Calculated properties

Q: What does MS0 give for Sr2PdAg [R3m]?
A: The formation energy is -0.38 eV per atom.

Q: What does vdW-DF2 give for Cl2HgI2Pb2 [Cm]?
A: The formation energy is -1.07 eV per atom.

Q: What does LDA give for tin tungsten sulfide (SnWS4) [R3m]?
A: The formation energy is -0.52 eV per atom.

When PbO2 (tetragonal, P42/mnm) is measured, the formation enthalpy is -277.4 kJ/mol (298 K).
Task: estimate the SevenNet-l3i5 (machine-learned potential) result for PbO2 [C2/m].
Answer: formation energy -0.79 eV per atom

Q: What does MS-B86bl give for ordered Mg0.2Hg0.8S [I-4m2] (remark: doubtful: it includes the strain energy of another functional's geometry)?
A: The formation energy is -0.34 eV per atom.

Q: What does PET-OMat-S (machine-learned potential) give for AuAg5 intermetallic [P-62m]?
A: The formation energy is -0.04 eV per atom.

Q: What does SCAN+rVV10 give for CdCl2O2PbSr [Cm]?
A: The formation energy is -1.95 eV per atom.

Q: What does PET-MAD-S 1.6 (machine-learned potential) give for titanium tungsten aluminum carbide (Ti3W3Al2C4) [P3m1]?
A: The formation energy is -0.58 eV per atom.

Q: What does MACE-MPA-0 (machine-learned potential) give for TiMo2 intermetallic [Fd-3m]?
A: The formation energy is 0.02 eV per atom.

Q: What does r2SCAN give for potassium calcium tantalum oxide (K2CaTa2O7) [I4/mmm]?
A: The formation energy is -2.97 eV per atom.

Q: What does PBEsol give for potassium strontium cadmium sulfide (K2SrCd2S4) [C2/m]?
A: The formation energy is -1.18 eV per atom.

Q: What does PBEsol give for rubidium indium thallium selenide (RbIn2TlSe4) [P-6m2]?
A: The formation energy is -0.66 eV per atom.

Task: estimate the PET-OMat-S (machine-learned potential) result for SrCa2Cd intermetallic [P4mm].
Answer: formation energy -0.17 eV per atom

Measurements on SrPbO3 (Pnma) find a formation enthalpy of -949.4 kJ/mol, or -1.968 eV/atom (powder, 298.15 K, isoperibol solution calorimetry in 6M HCl).
Q: What does PBEsol give for orthorhombic perovskite strontium plumbate?
A: The formation energy is -1.81 eV per atom.

Task: estimate the HSE06 result for ordered Ga0.6Al0.4P0.4As0.6 [R3m] (remark: doubtful: it includes the strain energy of another functional's geometry).
Answer: formation energy -0.56 eV per atom

Q: What does PBEsol give for MoV2TaC4 [R3m]?
A: The formation energy is -0.39 eV per atom.

Task: estimate the LDA result for ZnAg3 [Pm-3m].
Answer: formation energy -0.04 eV per atom

Q: What does MACE-MPA-0 (machine-learned potential) give for Nb5VIn2 intermetallic [I4/mmm]?
A: The formation energy is 0.01 eV per atom.

Q: What does r2SCAN+SOC give for VAu intermetallic [P4/mmm]?
A: The formation energy is 0.02 eV per atom.

Q: What does MACE-MPA-0 (machine-learned potential) give for Co9CuPd2 [Immm]?
A: The formation energy is 0.09 eV per atom.

Q: What does PET-OMAD-S (machine-learned potential) give for B5N3P2 [Cm]?
A: The formation energy is -0.60 eV per atom.

Q: What does PBEsol give for K2Sn2PSb [P3m1]?
A: The formation energy is -0.32 eV per atom.

Task: estimate the PET-OMat-S (machine-learned potential) result for rubidium indium iodide (RbInI2) [C2/c].
Answer: formation energy -1.09 eV per atom

Task: estimate the vdW-DF3-opt2 result for ordered CuGaSe1.5S0.5 [C2] (remark: doubtful: it includes the strain energy of another functional's geometry).
Answer: formation energy -0.49 eV per atom